DFT results

omega-phase Ti, +1% isotropic strain within the (10-10) plane | DFT (r2SCAN) | cell volume per atom: 17.2 Å3/atom [experiment: unstrained Ti (P63/mmc): volume 17.64 Å³/atom (diffraction)]
NbW3 (Cmmm) | DFT (PBEsol) | cell volume per atom: 16.1 Å3/atom
PdPt (Fd-3m) | PET-MAD-S 1.6 (machine-learned potential) | cell volume per atom: 15.1 Å3/atom
TiO2 (P6222) | PBE+U | cell volume per atom: 20.3 Å3/atom [experiment: TiO2 (P42/mnm): volume 10.39 Å³/atom (diffraction)]
NiCo4Ge (P-6m2) | PET-OMat-S (machine-learned potential) | cell volume per atom: 11.4 Å3/atom
zinc blende FeO | DFT-LDA (remark: not the ground state) | cell volume per atom: 11.3 Å3/atom [experiment: FeO (R-3m): volume 10.05 Å³/atom (10 K, diffraction)]
GaCe2Sb4As (I4mm), -3.6% isotropic strain within the (001) plane | PET-OMat-S (machine-learned potential) | cell volume per atom: 24.3 Å3/atom
ordered Si0.5Ge0.5 (R-3m), +1% isotropic strain within the (0001) plane | GFN1-xTB (tight binding) | cell volume per atom: 23.5 Å3/atom
PtNi3Al4 (R3) | DFT (PBE) | cell volume per atom: 13.1 Å3/atom
Al2GaIn3N6 (P3m1), -2.4% isotropic strain within the (11-20) plane | PET-OMat-S (machine-learned potential) | cell volume per atom: 13.1 Å3/atom
GaBP2 (P-4m2), at 20 GPa | PET-OMat-S (machine-learned potential) | cell volume per atom: 13.8 Å3/atom
PtIrTi2Si4 (Pm) | DFT (PBEsol) | cell volume per atom: 14.2 Å3/atom
double perovskite BiYBa2O6 (Fm-3m) | PET-OMAD-S (machine-learned potential) | cell volume per atom: 15.7 Å3/atom [experiment: volume 15.73 Å³/atom (diffraction)]
BaLi9Co2 (P6/mmm) | MACE-MPA-0 (machine-learned potential) | cell volume per atom: 19.4 Å3/atom
ZrAlMo4N6 (P-3m1) | DFT (PBE) | cell volume per atom: 10.2 Å3/atom
RbK3SeTe4 (Imm2) | DFT (PBE) | cell volume per atom: 43.4 Å3/atom
FeSr2B2O6 (P21/c) | PBE+U | cell volume per atom: 13.2 Å3/atom
Cd4SSe3 (Cm), +2% uniaxial strain along [010] | MACE-MPA-0 (machine-learned potential) | cell volume per atom: 29.4 Å3/atom
W (Fm-3m) | TPSS | cell volume per atom: 16.3 Å3/atom [experiment: W (Im-3m): volume 15.85 Å³/atom (298 K, diffraction)]
epsilon-Ti2N | DFT (PBEsol) | cell volume per atom: 12.1 Å3/atom [experiment: volume 12.37 Å³/atom (diffraction)]
TiV3O8 (P2/m), +1% biaxial strain in the (001) plane | SevenNet-0 (machine-learned potential) | cell volume per atom: 10.5 Å3/atom
B11 TiAg (P4/nmm), +1.6% biaxial strain in the (110) plane | DFT (PBE) | cell volume per atom: 17.8 Å3/atom [experiment: unstrained TiAg (P4/mmm): volume 17.17 Å³/atom (diffraction)]
Sn11Si (Cm) | GFN1-xTB (tight binding) | cell volume per atom: 33.1 Å3/atom
K2TeOF4 (Cmcm), at a pressure of 3 GPa | DFT (PBEsol) | cell volume per atom: 15.9 Å3/atom [experiment: K2TeOF4 (Cmcm) at ambient pressure: volume 17.95 Å³/atom (diffraction)]